Within DFT (PBEsol), H on the O site (site 1 of 2) in Sr₂MnAsO₆ (space group I4/m) (1 in 24) is found to have a lattice parameter a of 5.406 Å, a c lattice constant of 7.762 Å, a doped-site bond distance d_avg, averaged over the 2 nearest neighbours of 1.955 Å and a lattice volume change on a per-atom basis of 1.096 %.

Y₅RuIr₄ (space group P4/mmm) was studied in r2SCAN meta-GGA, where its volume per atom equals 19.8 A^3/atom.

Within HSE06 hybrid DFT, In substituting for Sr (6-fold site) in Sr3SiO5 (space group P4/ncc) (1 in 12) is found to have a computed largest gap near EF of 1.846 eV, a computed E_gap (HOMO-LUMO) of 1.325 eV, a total magnetic moment per cell of 1 μ_B and a largest local spin magnetic moment μ_spin of 0.175 μ_B.

Within r2SCAN meta-GGA, the (110) face of B2 ScZn (11.7 Å film) is found to have a specific surface energy of 1.45 J m⁻².

Within r2SCAN+rVV10, I on the Se site in chalcopyrite CuBSe₂ (1 in 16) is found to have a substitution energy E_sub of 2.27 eV.

Within r2SCAN meta-GGA, RhNiSi₃Ge (space group Pm) is found to have a volume per atom of 14.5 A^3/atom.

Y₅CN₄ (space group R3̄m) was studied in HISS, where its computed bandgap equals 0.00 eV.

Within r2SCAN-L, MoMnIr₂ (space group P4/mmm) (remark: doubtful) is found to have a DOS near EF (about ±0.4 eV) of 0.651 states/eV per atom, a spin polarization near EF of -12.13 % and a largest local spin magnetic moment μ_spin of 2.153 μ_B.

Within DFT (PBEsol), Sr3RuO5 (space group Immm) is found to have a DOS near EF (about ±0.4 eV) of 0.380 states/eV per atom, a spin polarization near EF of -11.10 % and a largest local spin magnetic moment μ_spin of 0.309 μ_B.

The (112̄0) face of Cd₂Zn₂S₃Se (space group R3m) (4.0 Å film) was studied in SevenNet-0 (machine-learned potential), where its specific surface energy equals 0.26 J m⁻².

Within optB88-vdW, the (100) surface of AuZn5 (space group P21/m) (7.7 Å film) (remark: doubtful: it includes the strain energy of another functional's geometry) is found to have a specific surface energy of 1.51 J m⁻².

Au on the Ir site (14-fold site) in MgTi₂CrIr₂Al₂ (space group P4̄m2) (1 in 8) was studied in DFT-LDA (remark: doubtful), where its total magnetic moment per cell equals 0.117 μ_B.

Within DFT (PBEsol), a neutral Mo vacancy in CuMoO4 (space group Cmcm) (36-atom cell) (remark: doubtful: the cell isn't fully relaxed) is found to have a total magnetic moment per cell of 8.089 μ_B and a largest local spin magnetic moment μ_spin of 0.660 μ_B.

Within LAK, CaMnF₆ (space group Fm3̄m) is found to have a largest local spin magnetic moment μ_spin of 2.801 μ_B.

A neutral Mg vacancy (site 2 of 2) in Mg2CdO3 (space group Cc) (36-atom cell, from the pure elements) was studied in MS1 (remark: doubtful: it includes the strain energy of another functional's geometry), where its E_form equals 8.45 eV.

The (100) surface of MoAl4 (space group I4/m) (9.8 Å film) was studied in r2SCAN meta-GGA, where its work function Φ equals 4.65 eV.

Within r2SCAN meta-GGA, the (101) face of Cu₂PSe₄ (space group I4̄2m) (14.5 Å film) is found to have a specific surface energy of 0.27 J m⁻².

Within DFT (PBEsol), a neutral Ta vacancy in Ta2Pt9Ni (space group P4/mmm) (24-atom cell, from the pure elements) is found to have an E_form of 3.43 eV.

A neutral Fe vacancy in Ta₆VFe (space group I4/mmm) (32-atom cell) was studied in DFT (PBEsol), where its DOS near EF (about ±0.4 eV) equals 1.092 states/eV per atom.

Within HSEsol, the (110) face of Ir₃CoSi₂ (space group Pmc2₁) (6.9 Å film) (remark: doubtful) is found to have a work function Φ of 5.09 eV.

Within DFT (PBEsol), the (001) face of SrZnCl₄ (space group I4₁/a) (14.3 Å film) is found to have a conduction band minimum below the vacuum level of 3.11 eV.

Within HISS, the (100) face of Cd₃Zn₂S₂Te₃ (space group Imm2) (4.3 Å film) is found to have a computed direct gap Eg,dir of 2.479 eV.

Within r2SCAN+rVV10, ZrNi₂Sn (space group P6₃/mmc) is found to have a volume per atom of 15.7 A^3/atom. Experimentally, ZrNi2Sn (Fm-3m) has a volume of 15.38 Å³/atom (diffraction).

A neutral Ba vacancy in BaMg₁₁Zn (space group C2/m) (52-atom cell, from the pure elements) was studied in HSE06 hybrid DFT (remark: doubtful: it includes the strain energy of another functional's geometry), where its E_form equals 2.75 eV.

Within DFT (PBEsol), a neutral interstitial H atom in Sr₂In₂Al (space group C2/m) (30-atom cell, from the pure elements) is found to have an E_form of -0.29 eV.

Within MACE-MPA-0 (machine-learned potential), Hf₅In₂ (space group C2/m) is found to have a min. optical phonon freq. at Γ (imag. as negative) of 52.21 1/cm.

Within r2SCAN meta-GGA, a neutral K interstitial in KGaCr₂O₈ (space group C2/m) (36-atom cell) (remark: doubtful: differences from other cells or methods may come from unequal k-meshes, smearings or other settings) is found to have a largest local spin magnetic moment μ_spin of 0.301 μ_B.

The (112̄0) face of BaTlAs (space group P3m1) (9.2 Å film) was studied in r2SCAN+D4, where its specific surface energy equals 0.51 J m⁻².

Within r2SCAN+rVV10, KGeVCl₆ (space group P312) (remark: doubtful) is found to have an electron band mass of 5.65 m_0.

The (010) face of InAl₂P₃ (space group Cc) (11.9 Å film) was studied in DFT (PBEsol), where its specific surface energy equals 0.84 J m⁻².

Within HSE06 hybrid DFT, Mg2Ag2In (space group P4/mbm) (remark: doubtful) is found to have a DOS near EF (about ±0.4 eV) of 0.229 states/eV per atom.

Within DFT (PBEsol), MgGaAlS₃Te (space group P1) is found to have a polycrystalline shear wave velocity of 2.372 km/s and a Debye characteristic temperature from elastic data of 272.0 K.